Cs2KMg2F7 (cesium potassium magnesium fluoride) (#139)
functional: r2SCAN
bulk modulus: 46 GPa

LiGeCl3 (R3c)
functional: HSE06, with r2SCAN's spin-orbit correction
theoretical band gap in the cell: 4.82 eV

Fe2Co2Ge (iron cobalt germanide) (#166)
functional: r2SCAN
largest atomic moment: 2.85 μB
magnetisation: 1.72 T
size of the spin polarisation at Fermi level: 24 %
lead of parallel spins over the best other order: 133 meV per magnetic atom

Ca2H3Cl (#164)
functional: r2SCAN
bulk modulus: 48 GPa

Mn-Fe-Al compound Mn2FeAl (#44)
functional: r2SCAN
shear modulus: 77 GPa
Young's modulus: 186 GPa

Mn5O8 (manganese oxide) (#12)
functional: DFT (HSE06)
band gap of the HSE06 run from which G0W0 starts: 2.47 eV

MgSb2O6 (#136)
functional: DD-RSH-CAM with spin-orbit coupling
theoretical band gap: 4.76 eV
expt.: optical gap = 4.05 eV (the middle of three measurements from 3.86 to 4.3 eV, at an unstated temperature)

BaPdGe3 (I4mm)
functional: r2SCAN
density: 7.02 g/cm³
energy above competing phases: -38 meV/atom
cohesive energy: 4.14 eV/atom
states at Fermi level: 0.35 per eV per atom

YCu2O4 (C2/c)
functional: DFT (HSE06)
band gap of the HSE06 run from which G0W0 starts: 1.92 eV

W2Fe3Si (P63/mmc)
functional: r2SCAN
formation energy: -0.15 eV/atom

Ti3Nb2MoB4 (Amm2)
functional: r2SCAN
bulk modulus: 227 GPa

Hf-Au-Ga compound HfAuGa (#187), (11-20) facet
functional: r2SCAN
surface energy: 1.80 J/m2